{"formula": "tetragonal PdCu3Ga8", "sg": "P4/mmm, tetragonal", "xc": "DFT-r2SCAN", "average volume per atom [Å^3/atom]": 15.5}
{"formula": "AgIrTe4", "sg": "P2/m", "xc": "DFT-r2SCAN", "average volume per atom [Å^3/atom]": 27.4}
{"formula": "monoclinic Ca8Mg8(NO4)(AsO4)7F8", "sg": "C2, monoclinic", "xc": "r2SCANh", "average volume per atom [Å^3/atom]": 11.8}
{"formula": "tetragonal La2Pd4GaGe3", "sg": "P4mm, tetragonal", "xc": "DFT-r2SCAN", "average volume per atom [Å^3/atom]": 19.5}
{"formula": "rhombohedral TaSe", "sg": "R-3m, rhombohedral", "xc": "DFT-r2SCAN", "average volume per atom [Å^3/atom]": 21.9}
{"formula": "orthorhombic Nb12Ga3Sb", "sg": "Pmmm, orthorhombic", "xc": "DFT-r2SCAN", "average volume per atom [Å^3/atom]": 17.5}
{"formula": "tetragonal ordered Hf0.75Ti0.25O2", "sg": "I-42m, tetragonal", "xc": "r2SCAN+rVV10", "average volume per atom [Å^3/atom]": 10.8}
{"formula": "tetragonal ordered CdTe0.8Se0.2", "sg": "I-4, tetragonal", "xc": "r2SCAN+rVV10", "average volume per atom [Å^3/atom]": 33.2}
{"formula": "cubic MgSc2S4", "sg": "Fd-3m, cubic", "xc": "r2SCAN+rVV10", "average volume per atom [Å^3/atom]": 21.4, "experiment": "volume 21.43 Å³/atom (diffraction)"}
{"formula": "Y2O2(O2)", "sg": "C2/m", "xc": "r2SCAN+rVV10", "average volume per atom [Å^3/atom]": 12.7, "experiment": "Y2O2(O2) (P21/c): volume 17.16 Å³/atom (diffraction)"}
{"formula": "rhombohedral Cr3TiTe8", "sg": "R-3m, rhombohedral", "xc": "r2SCAN+rVV10", "average volume per atom [Å^3/atom]": 27.0}
{"formula": "trigonal Y3Mg2Cd", "sg": "P-3m1, trigonal", "xc": "DFT-r2SCAN", "average volume per atom [Å^3/atom]": 27.1}
{"formula": "cubic Zr63Zn", "sg": "Im-3m, cubic", "xc": "DFT-r2SCAN", "average volume per atom [Å^3/atom]": 23.1}
{"formula": "tetragonal Ba24Sn7OsO40", "sg": "I-4, tetragonal", "case": "spin-paired calculation", "xc": "DFT-r2SCAN", "average volume per atom [Å^3/atom]": 19.1}
{"formula": "cubic CuBC4N4", "sg": "P-43m, cubic", "xc": "DFT-HSE06", "average volume per atom [Å^3/atom]": 16.1}
{"formula": "tetragonal Al2TeSe4", "sg": "I4/m, tetragonal", "xc": "r2SCAN+rVV10", "average volume per atom [Å^3/atom]": 25.9}
{"formula": "cubic Y15ScAu16", "sg": "Fm-3m, cubic", "xc": "DFT-r2SCAN", "average volume per atom [Å^3/atom]": 22.8}
{"formula": "PbZr15O32", "sg": "P1", "xc": "r2SCAN0", "average volume per atom [Å^3/atom]": 11.2}
{"formula": "YRh4Ge2", "sg": "Pnma", "xc": "DFT-r2SCAN", "average volume per atom [Å^3/atom]": 15.5}
{"formula": "cubic ordered In0.25Al0.75P", "sg": "P-43m, cubic", "xc": "DFT-r2SCAN", "average volume per atom [Å^3/atom]": 21.7}
{"formula": "monoclinic Co2P5O16", "sg": "P2/c, monoclinic", "xc": "DFT-HSE06", "average volume per atom [Å^3/atom]": 14.1}
{"formula": "orthorhombic CuGePS", "sg": "Pmn21, orthorhombic", "xc": "DFT-r2SCAN", "average volume per atom [Å^3/atom]": 18.7}
{"formula": "Ni2V2O7", "sg": "P21/c", "xc": "r2SCAN+U", "average volume per atom [Å^3/atom]": 11.4, "experiment": "volume 11.33 Å³/atom (diffraction)"}
{"formula": "monoclinic Rb3TcN3", "sg": "P21/c, monoclinic", "xc": "DFT-r2SCAN", "average volume per atom [Å^3/atom]": 21.8}